Simulation summary

magnesium mercury zinc sulfide (Mg2HgZnS4) (I-42m) / hybrid DFT (HSE06) / energy of formation: -1.08 eV per atom
niobium aluminum carbide (Nb3AlC2) (P63/mmc), (10-10) surface plane / RPBE / adsorption energy of H by RPBE: -0.492 eV
anorpiment (As2S3) (P-1) / r2SCAN+rVV10 / net moment: 0.00 μB per atom
Zn2GaO2N (Cmc21) / evGW0 / theoretical band gap: 3.06 eV
AgBiCl4 (C2/c) / DFT (r2SCAN) / volume: 31.5 Å³ per atom
Ca12Ti11Si(BO3)24 (P-1) / DFT (r2SCAN) / volume: 10.3 Å³ per atom
barium bismuth oxide (Ba4Bi2O) (I4mm) / r2SCAN+rVV10 / volume: 37.1 Å³ per atom
cubic barium zirconium oxide / DD-RSH-CAM with spin-orbit coupling / theoretical excess of the least direct gap over the band gap by DD-RSH-CAM: 0.31 eV
gallium aluminum nitride (Ga2AlN3) (Cmc21) / DFT (r2SCAN) / net moment: 0.00 μB per atom
lithium nickel dioxide (C2/m) / r2SCAN+U+rVV10 / theoretical least direct gap: 1.02 eV [lab value: LiNiO2 (R-3m): band gap = 0.4 eV (powder)]
calcium molybdenum oxide (CaMoO3) (Pnma) / r2SCAN+U+rVV10 / volume: 11.9 Å³ per atom [lab value: volume = 11.84 Å³/atom (diffraction)]
Na2Rh12Sb7 (P-6), neutral Sb vacancy / DFT (r2SCAN) / change of the net moment by a vacancy: 0.00 μB
Ag16Al15BTe8Se24 (P1), (1-10) surface plane / DFT (r2SCAN) / surface energy: 0.40 J/m²
hafnium tantalum nitride (HfTaN3) (Pnma), niobium-on-hafnium substitution / a hydrogen-like model (on r2SCAN's band mass) (remark: a hydrogen-like estimate) / defect's donor level, below the conduction-band bottom: 0.03 eV / defect's deepest level, from the nearer band edge: 0.03 eV
ZnAl2Se2S2 (C2) / DFT (r2SCAN) / density: 3.59 g/cm³ / energy above competing phases: 9 meV/atom / cohesive energy: 3.89 eV/atom
Lu31SbO32(O2)16 (Cm) / DFT (r2SCAN) / net moment: 0.00 μB per atom
KCu7S4 (P1) / DFT (r2SCAN) / bulk modulus: 53 GPa
Hf5MoN6 (C2/m) / DFT (PBEsol) / volume: 11.2 Å³ per atom
lanthanum tungsten oxide (La2W19O57) (P-1), (11-1) surface plane / DFT (r2SCAN) / surface energy: 1.19 J/m²
Ta8Zn (I4/mmm) / DFT (r2SCAN) / bulk modulus: 192 GPa
MgMo2O7 (P21/c), interstitial Cl / r2SCAN, against HSE06's band edges / defect's donor level, below the conduction-band bottom: 2.71 eV / defect's acceptor level, above the valence-band top: 2.44 eV / defect's deepest level, from the nearer band edge: 2.44 eV
barium bismuth oxide (Ba3Bi2O8) (R-3m) / a fit to the RPA's screening (on r2SCAN's bands) / inverse range of the screening: 1.30 Å⁻¹
copper hafnium telluride (Cu4HfTe4) (I-42m) / r2SCAN+rVV10 (remark: another defect is cheaper) / energy of the cheapest swap of two unlike atoms: 2.36 eV
alpha-PbO2-type germanium(IV) oxide (Pbcn) / r2SCAN+rVV10 / energy of formation: -1.87 eV per atom [lab value: GeO2 (phase not stated): formation enthalpy = -551 kJ/mol (298 K)]